Calculated properties

When SnGa4Se7 (Pc) is measured, the band gap is 2.55 eV. LC-ωPBE gives SnGa<sub>4</sub>Se<sub>7</sub> [Pc, No. 7] (on the r2SCAN+rVV10 structure) a theoretical VBM–CBM gap of 7.12 eV.